* (10$\bar{1}$7)-oriented La$_{2}$IrCu$_{3}$ surface (R$\bar{3}$m): r2SCAN surface energy 0.93 J/m²
* (102)-oriented CdZnSn$_{2}$As$_{4}$ surface (I$\bar{4}$): HSE06, as a correction to r2SCAN+rVV10 ionisation energy by HSE06 at the most stable face 5.16 eV, electron affinity by HSE06 4.50 eV
* (11$\bar{2}$0)-oriented PaPt$_{2}$Al surface (P6$_{3}$/mmc): r2SCAN surface energy 1.80 J/m²
* (10$\bar{1}$4)-oriented calcite-type InBO$_{3}$ surface (R$\bar{3}$c): r2SCAN+rVV10 ionization potential 7.14 eV
* SrHgHf$_{7}$O$_{16}$ (R3): PBE0 energy of formation -3.31 eV per atom
* Ca2ZnIrO6 (P21/c): r2SCAN theoretical least direct gap 0.63 eV
* InGaSnO5 (P2/m): r2SCAN+rVV10 density 6.26 g/cm³, energy above competing phases 26 meV/atom, cohesive energy 4.90 eV/atom
* NH$_{4}$(HF)$_{3}$F (R3c): r2SCAN electronic permittivity by r2SCAN 1.85
* KHo$_{2}$CuSe$_{4}$ (Cmcm): the Hubbard-I limit (on PBEsol, with multiplets scaled to measurement) f ion's valence in the Hubbard-I limit 3, energy to bring an electron from the filled bands into the f shell, in the Hubbard-I limit 3.3 eV
* Al2ZrO5 (Cmcm): HSE06 theoretical band gap 6.46 eV
* CuHg$_{2}$GaSe$_{4}$ (I$\bar{4}$): r2SCAN+rVV10 energy of formation -0.40 eV per atom
* perovskite LaLuO$_{3}$: a fit to the RPA's screening (on r2SCAN's bands) inverse range of the screening 1.44 Å⁻¹
* CdI2-type HfTe$_{2}$: r2SCAN+rVV10 volume 30.9 Å³ per atom
* Nb$_{5}$Si$_{2}$As (I4/mcm): r2SCAN density 7.62 g/cm³, energy above competing phases 3 meV/atom, cohesive energy 6.26 eV/atom, states at Fermi level 0.50 per eV per atom
* Hf$_{3}$TcIn$_{2}$ (P4/mmm): r2SCAN mean surface energy of the equilibrium shape 1.55 J/m², share of the equilibrium shape on its main form of face 37 %, flatness of the equilibrium shape 1.21, elongation of the equilibrium shape 1, sphericity of the equilibrium shape 0.94, formation energy of a 5 nm particle -0.099 eV per atom
* Nb$_{4}$WSe$_{10}$ (Cmcm): r2SCAN+rVV10 net moment 0.00 μB per atom